Calculated properties

tetragonal Fe4Pd3 (I4/mmm) | r2SCAN | near-Fermi-level density of states (DOS, window half-width ≈ 0.2 eV): 0.635 states/eV per atom | spin polarization P close to the Fermi level: -61.09 % | largest single-site spin moment (m_max): 3.142 Bohr magnetons
trigonal BTe (P-3m1) | HSE06+D3(BJ) | calculated bandgap energy: 2.28 eV
rhombohedral Mn2Pd4InP (R-3m) | MACE-MPA-0 (machine-learned potential) | G_H: 15.73 GPa | Young's modulus E in the Hill approximation: 45.41 GPa | elastic modulus C11: 175.7 GPa | elastic modulus C12: 127.3 GPa | elastic modulus C13: 90.90 GPa | elastic modulus C33: 232.7 GPa
trigonal Mo2Re2S5Te3 (P3m1) | r2SCAN+D3(BJ) | length of lattice vector a: 3.316 Å | lattice constant c: 25.65 Å | mass density: 7.527 g/cc | mean nearest-neighbour distance: 2.476 Å
orthorhombic C5H6IN3O2 (P212121) | HSE06+D3(BJ) | calculated bandgap energy: 2.55 eV; vs expt.: optical gap 2.53 eV (UV-Vis transmission cutoff)
orthorhombic Ba3SnS4 (Pmm2) | r2SCAN | θ_D from elastic constants: 212.3 K
rhombohedral CoNiGe2Si2 (R3m), 7.5 GPa | LAK | near-Fermi-level density of states (DOS, window half-width ≈ 0.2 eV): 0.198 states/eV per atom
LaAu4Al3 (P4/mmm) | HSE06 | near-Fermi-level density of states (DOS, window half-width ≈ 0.2 eV): 0.470 states/eV per atom
Ba2BiNbO6 (R3) | r2SCAN+rVV10 | calculated smallest valence-to-conduction band gap at the same k-point: 3.208 eV; vs expt.: Ba2BiNbO6 (double perovskite, R-3): smallest direct gap 3.24 eV (film, UV-vis transmission and reflection)
hexagonal HfPt6Ge6 (P6/mmm), cell parameters taken from HfCo6Ge6 | r2SCAN (remark: doubtful) | near-Fermi-level density of states (DOS, window half-width ≈ 0.4 eV): 0.373 states/eV per atom
C3H5Br5NNb (Pna21) | rVV10 (remark: doubtful) | hole conductivity effective mass (directional harmonic mean): 4.174 m_0
monoclinic MgZn2InGaO6 (Pm), +1% biaxial strain parallel to (001) | r2SCAN | effective mass of electrons: 0.24 m_0
YScSe (P4/nmm), +0.8% biaxial strain in the (001) plane | MACE-MPA-0 (machine-learned potential) | V/N: 22.3 Å³/atom
ZrNb2MoS8 (P3m1) | r2SCAN+D3(BJ) | length of lattice vector a: 3.346 Å | lattice constant c: 24.47 Å | mass density: 4.404 g/cc | mean nearest-neighbour distance: 2.478 Å
trigonal Pb2Mg4SSe5 (P3m1), cell parameters taken from Pb2Cd4SSe5 | PBEsol | calculated smallest valence-to-conduction band gap at the same k-point: 1.437 eV
Mg4AuCu2Al (C2/m), +1.5% shear strain between [100] and [010] | MS-B86bl | near-Fermi-level density of states (DOS, window half-width ≈ 0.2 eV): 0.277 states/eV per atom